DFT results

monoclinic WPd2Se6 in C2/m
functional: optB88-vdW
calculated VBM–CBM gap: 0.0 eV

α-SnSe, sheared by +1.2% between the [100] and [010] axes
functional: HSE
calculated minimum vertical band gap: 1.410 eV
median photon energy of the optical transitions: 3.446 eV
expt.: unstrained SnSe (orthorhombic layered, Pnma): smallest direct gap 1.06 eV (single crystal, 300 K, spectroscopic ellipsometry)

C16H10HgN4O2 in P-1
functional: rVV10
effective mass of electrons: 1.03 mₑ

TiMo2Ge2 in P4/mbm
functional: PET-MAD-S 1.6 (machine-learned potential)
lowest q = 0 optical phonon frequency ν_opt (minus sign if imaginary): -78.25 1/cm

γ-TaNO
functional: GGA-PBEsol
atomic volume: 13 Å³ per atom
expt.: volume 13.51 Å³/atom (diffraction)

monoclinic MgZn2Hg2Te5 in Cm
functional: HSE
calculated VBM–CBM gap: 1.3 eV

trigonal FeCo9Pd2 in P3m1
functional: GGA-PBEsol
bulk modulus B: 228 GPa

monoclinic La4SnAsTe2 in P2/m
functional: r²SCAN
average DOS within approximately ±0.2 eV of the Fermi level: 0.335 states/eV per atom

tetragonal MgCu2F12 in P-4m2, under an applied pressure of 2 GPa
functional: r²SCAN+D3(BJ)
reciprocal of the direction-averaged inverse hole effective mass: 1.744 mₑ

orthorhombic CdAlF5 in Immm
functional: TM
atomic volume: 13 Å³ per atom

monoclinic Cu2CdGeSe2Te2 in C2, -1.6% isotropic strain within the (010) plane
functional: r²SCAN
total energy per atom referenced to zero strain: 2.861 meV atom⁻¹
⟨σ_∥⟩ (tension positive): -1.060 GPa

tetragonal ZrSnSe2S2 in P-4
functional: SevenNet-0 (machine-learned potential)
atomic volume: 33 Å³ per atom

tetragonal NiCoGe in I4mm
functional: GGA-PBEsol
remark: doubtful
average DOS within approximately ±0.2 eV of the Fermi level: 0.937 states/eV per atom
maximum atom-resolved spin moment: 0.353 μB

orthorhombic MgIn2O4 in Cmce
functional: r²SCAN
formation energy from the elements: -2.0 eV/atom

rhombohedral W2CoIrSi2 in R-3m, lattice fixed to that of W2CoNiSi2
functional: HSE03
average DOS within approximately ±0.2 eV of the Fermi level: 0.431 states/eV per atom

γ-MoNi3, +1.6% isotropic strain within the (001) plane
functional: HSEsol
calculated VBM–CBM gap: 0.0 eV